Calculated properties

K4Ti2Ta2O11 (space group R-3m)
functional: r2SCAN+U
volumetric mass density: 4.77 g/cc
energy above the lowest-energy combination of other phases: 50 meV/atom

Cs2PdH4 (space group No. 136)
functional: HSE06
calculated bandgap energy: 4.19 eV

Cd3Mn2O5 (space group No. 166)
functional: r2SCAN+U
volumetric mass density: 7.16 g/cc
energy above the lowest-energy combination of other phases: 17 meV/atom
DOS at E_F: 0.02 per eV per atom

ScZn12 (space group I4/mmm)
functional: PBE
magnetization M: 0.00 μ_B/atom

YMg2Pd3 (space group P-3m1)
functional: r2SCAN
volumetric mass density: 7.05 g/cc
energy above the lowest-energy combination of other phases: 41 meV/atom
cohesive energy (E_coh): 4.05 eV/atom
DOS at E_F: 0.44 per eV per atom

HgAl2Te4 (space group C2/m)
functional: r2SCAN
volumetric mass density: 5.36 g/cc
energy above the lowest-energy combination of other phases: 46 meV/atom
cohesive energy (E_coh): 2.83 eV/atom
experiment: HgAl2Te4 (defect chalcopyrite, I-4): density = 5.81 g/cm³ (structure assignment marked uncertain)

NaLi2ScS3 (space group No. 156)
functional: r2SCAN
V/N: 18.9 A^3/atom

BeSO4 (space group No. 7)
functional: r2SCAN
V/N: 11.5 A^3/atom
experiment: BeSO4 (I-4): volume = 11.59 Å³/atom (diffraction)

Zr2BiTe (space group P-6m2)
functional: r2SCAN
magnetization M: 0.17 μ_B/atom

LiCrV6O8 (space group No. 12)
functional: r2SCAN+U
V/N: 9.7 A^3/atom

BaCrHO2 (space group Ama2)
functional: r2SCAN
V/N: 12.9 A^3/atom

Cs2CdHfO4 (space group No. 10)
functional: r2SCAN
V/N: 17.4 A^3/atom

Hf4AsTe3 (space group No. 187)
functional: r2SCAN
shear elastic modulus: 73 GPa
modulus of elasticity: 180 GPa

GdBO3 (space group Pm-3m)
functional: r2SCAN
formation energy per atom: -2.42 eV/atom

ilmenite-type NaNbO3 (space group R-3)
functional: HSE06
calculated bandgap energy: 5.66 eV
experiment: NaNbO3 (Pbcm): band gap = 3.4 eV (approximate typical value)

ThIn (space group No. 198)
functional: PBEsol
formation energy per atom: -0.11 eV/atom

Fe(OH)3·H2O (space group Pc)
functional: r2SCAN+U+rVV10
largest local moment: 4.00 μB
μ_0M: 0.00 T
magnetic energy difference ΔE = E_other − E_FM (lowest-energy other order): -95 meV per magnetic atom

SrCa3PtO6 (space group No. 167)
functional: r2SCAN
formation energy per atom: -2.50 eV/atom

RePdPt7Pb (space group No. 139)
functional: r2SCAN
shear elastic modulus: 68 GPa
modulus of elasticity: 187 GPa

GeS2OF6 (space group No. 1)
functional: r2SCAN+D4
formation energy per atom: -1.76 eV/atom

Na5SiAs3 (space group No. 12), spin-unpolarized
functional: PBE
V/N: 25.5 A^3/atom
experiment: Na5SiAs3 (P21/c): volume = 23.03 Å³/atom (diffraction)

SrV2O6 (space group No. 12)
functional: r2SCAN
volumetric mass density: 3.66 g/cc
energy above the lowest-energy combination of other phases: 10 meV/atom
cohesive energy (E_coh): 5.94 eV/atom

Mg6ZnMnO8 (space group P4/mmm)
functional: r2SCAN+U
calculated lowest direct bandgap: 2.69 eV

BaPt2Zn3 (space group No. 63)
functional: r2SCAN
bulk modulus: 76 GPa

FePt2Cu (space group No. 65)
functional: r2SCAN
calculated bandgap energy: 0.00 eV

BaLaTi2O5 (space group No. 123)
functional: r2SCAN
formation energy per atom: -3.26 eV/atom

Zr4C3S (space group P63/mmc)
functional: PBE
shear elastic modulus: 130 GPa
modulus of elasticity: 317 GPa

C15 UOs2
functional: PBE
magnetization M: 0.54 μ_B/atom

Cr2CoNiAs4 (space group No. 53)
functional: PBE
V/N: 15.0 A^3/atom

NiThSe3 (space group Pnma)
functional: r2SCAN
volumetric mass density: 7.80 g/cc
energy above the lowest-energy combination of other phases: 21 meV/atom
cohesive energy (E_coh): 4.98 eV/atom

tetragonal BaCN2
functional: HSE06
formation energy per atom: -0.80 eV/atom
experiment: BaCN2 (phase not stated): formation enthalpy = -63.8 kcal/mol, or -0.692 eV/atom (298 K)

LuWO4Cl (space group No. 2)
functional: r2SCAN
V/N: 17.0 A^3/atom